First-principles data

Cu₂ZnTiS₄ (I4̄2m, No. 121) / GGA-PBEsol / volume: 18 Å³/atom
4H-SiC (P63mc), +2% biaxial strain in the (0001) plane / DFT-LDA / volume: 10 Å³/atom [expt.: unstrained SiC (R3m): volume = 10.36 Å³/atom (diffraction)]